Formula; Symmetry; System; Method; Remark; Result; measured
rock-salt FNa; -; -; rev-vdW-DF2; -; "isotropic shear modulus μ (Hill approximation) 32.27 GPa; Young's modulus (Voigt–Reuss–Hill average) 77.19 GPa; elastic constant C11 102.5 GPa; elastic constant C12 12.24 GPa; elastic constant C44 25.72 GPa; ν_H 0.196"; shear modulus = 31.4 GPa, Young's modulus = 76 GPa, C11 = 97 GPa (cubic, single crystal, 298 K), C12 = 24.2 GPa (single crystal), C44 = 27.94 GPa (300 K), Poisson's ratio = 0.234 (298.15 K)
rhombohedral O3Sc2; R-3, no. 148; (11-20) face, slab thickness = 8.1 Å; PBEsol; -; ionization potential (IP) 6.4 eV; -
rhombohedral LiNbS3; R-3, no. 148; (11-20) face, slab thickness = 9.2 Å; HSE06@PBE; -; ionization potential (IP) 6.7 eV; -
orthorhombic HfO3Pb; Pbam, no. 55; neutral V(Hf) defect, vs. pure elements, 40 atoms/cell; PBEsol; doubtful; energy of formation 13.7 eV; -
monoclinic Al4Cu5Ir; C2/m, no. 12; (010) face, slab thickness = 6.0 Å; PBEsol; -; surface formation energy 1.6 J m-2; -
trigonal S3SeSn2; P3m1, no. 156; neutral V(S) defect (site 1 of 3), supercell size: 24 atoms; PBE+D3(BJ); -; "average outward breathing displacement of the defect's nearest neighbours 0.021 Å; displacement d_max of the most displaced host atom 0.671 Å"; -
rhombohedral S5SeSn3; R3, no. 146; sheet, layer count 1; PBEsol+D3(BJ); doubtful; ionization potential (IP) 6.6 eV; -
NaCl-type OSr; -; (110) face, slab thickness = 9.0 Å; HSE06@PBE; -; calculated E_g^dir 3.011 eV; bulk OSr (NaCl type, Fm-3m): smallest direct gap = 5.79 eV (single crystal, 2 K, direct gap at X point)